SrMo2O11Se2 (P-1) by r2SCAN+rVV10 -> calculated energy band gap 2.75 eV
CdGeO3 ilmenite (R-3) by r2SCAN+rVV10 -> formation energy from the elements -1.70 eV/atom
Si: the Si(001) surface with 3 F added, structure f2b136 by our DFT code (PBEsol) -> energy relative to the initial configuration -1.94 eV
NiPrBC (P4/nmm) by DFT (r2SCAN) (remark: 4f moments left out) -> net magnetization 0.00 μB per atom
Zr2Os3Ir (Cmcm) by DFT (r2SCAN) -> net magnetization 0.00 μB per atom
C15 LaRh2 (Fd-3m) by DFT-PBE -> V/N 19.0 Å^3/atom [experimental value: volume 18.63 Å³/atom (diffraction)]
fourfold vacancy beside Sn in HfO2 at Δμ(O) = −2 eV by VASP (PBEsol, Makov-Payne) -> thermal depth of the first trapped electron 2.02 eV, optical trap energy of the first electron 3.41 eV, effective Hubbard U of the defect -0.494 eV
zincblende BeTe, interstitial H (H_{i}) by the study of a defect (r2SCAN, against HSE06's band edges) -> formation energy of the defect with the Fermi level at mid-gap, under growth conditions that favour it 2.02 eV
ThCr2Si2-type Rh2BaAs2, (0 0 1) facet by DFT-PBE -> surface energy 0.52 J m-2
Mg–VO pair (threefold O site) in ZrO2 at Δμ(O) = −4.5 eV by VASP (HSE06 single points, Freysoldt) -> thermal depth of the first trapped electron 0.984 eV, optical trap energy of the first electron 1.96 eV, effective Hubbard U of the defect 0.697 eV, binding energy Eb 1.62 eV
4H polytype of SiC containing 10^20 Al dopant atoms/cm³ after 2100 °C growth in a 10^−4 bar hydrogen ambient with anion share 1 followed by annealing at 1600 °C by VASP (PBEsol) (remark: hydrogen from H2 or its compound with the anion, whichever gives it the lower chemical potential) -> base-10 logarithm of the hole concentration per cm³ 19.40, acceptor level measured from the valence-band edge 0.160 eV, log₁₀ of the solute saturation concentration in cm⁻³ 20.62, thermodynamic supersaturation -0.607 eV
Tl3Hf2C (P-3m1) by r2SCAN+rVV10 -> calculated energy band gap 0.00 eV